Simulation summary

hexagonal cesium nickel bromide (space group P6_3/mmc), at 300 K by r2SCAN+U+rVV10 -> a-axis κph within one 100 nm crystallite 0.49 W m-1 K-1, grain-interior phonon thermal conductivity parallel to b at 100 nm grain size 0.49 W m-1 K-1, phonon thermal conductivity in the c direction inside one 100 nm grain 2.0 W m-1 K-1
rhombohedral Sr3Fe2(SeO3)6 (space group R-3c), at 600 K by r2SCAN+U -> ω at 50% κph accumulation 41 cm⁻¹, ω at 90% κph accumulation 88 cm⁻¹
AgZnF3 (space group R-3c) by DFT (r2SCAN) -> average volume per atom 12.4 Å³ per atom; vs experimental value: AgZnF3 (Pm-3m): volume 11.77 Å³/atom (diffraction)
monoclinic La2N2Te (space group C2/c) by DFT (r2SCAN) -> frequency of the strongest IR mode 297 cm⁻¹, maximum IR mode intensity 1216 km/mol, summed IR intensity ΣI_IR 4605 km/mol, highest polar LO phonon frequency 494 cm⁻¹